Benchmark for PrNiGe2 (Cmcm)

Net moment
- calculated, DFT (PBEsol): 0.52 μB/atom
- calculated, optPBE-vdW: 0.538 μB/atom
- calculated, r2SCAN meta-GGA: 0.56 μB/atom
- experiment: 0.6375 μB (saturation moment per atom, along b, 5 K, SQUID magnetometry at 5 T along the easy b axis)